Simulation summary

compound & space group & case & method & mean atomic volume [Å3/atom] & experiment \\
\hline
K1 Mo3 Se3 & P6$_{3}$/m, no. 176 & - & CHGNet 0.3.0 (machine-learned potential) & 24.5 & - \\
Ag1 Ru1 & P$\bar{6}$m2, no. 187 & - & DFT (PBE) & 15.8 & - \\
ordered Hf$_{0.75}$Ti$_{0.25}$W$_{2}$ & R3m, no. 160 & - & PET-OMat-S (machine-learned potential) & 18.2 & - \\
Mg2 O6 Sn1 Ti1 & R3, no. 146 & biaxially strained by -1.2% in the (10$\bar{1}$0) plane & PET-MAD-S 1.6 (machine-learned potential) & 10.6 & - \\
Al2 N7 Sc3 Y2 & R3m, no. 160 & biaxially strained by +1% in the (0001) plane & PET-MAD-S 1.6+D3(BJ) (machine-learned potential) & 11.4 & - \\
B1 O4 Sb1 & I$\bar{4}$, no. 82 & - & DFT (PBEsol) & 13.2 & - \\
HfSiO4 & F-43m & at 1.5 GPa & DFT (PBE) & 23.0 & HfSiO4 (I41/amd) at ambient pressure: volume = 10.73 Å³/atom (diffraction) \\
Al1 P2 Sc1 & P3m1, no. 156 & pressurized to 1 GPa & DFT (r2SCAN) & 23.0 & - \\
S4 Sn1 Ti1 & Pc, no. 7 & - & SevenNet-l3i5 (machine-learned potential) & 19.8 & - \\
ordered Cd$_{0.5}$Zn$_{0.5}$O & P3m1, no. 156 & - & DFT (r2SCAN) & 13.9 & - \\
Ge1 N8 Si2 Sn2 Zr1 & Pm, no. 6 & uniaxial strain ∥ [001]: -1.5% & DFT (PBE) & 14.1 & - \\
Ge3 Pt1 Ru3 Si1 & Pm, no. 6 & - & DFT (PBE) & 15.1 & - \\
Mg6 Se7 Zn1 & R$\bar{3}$m, no. 166 & - & DFT (PBE) & 20.7 & - \\
Al4 As1 Ga4 N7 & Pm, no. 6 & pressurized to 3 GPa & DFT (PBE) & 12.2 & - \\
MgZnO2 & P3m1 & +1.5% biaxial strain in the (0001) plane & DFT (PBE) & 12.4 & - \\
ordered Ga$_{0.2}$Al$_{0.8}$P & Imm2, no. 44 & - & PET-MAD-S 1.6+D3(BJ) (machine-learned potential) & 20.2 & - \\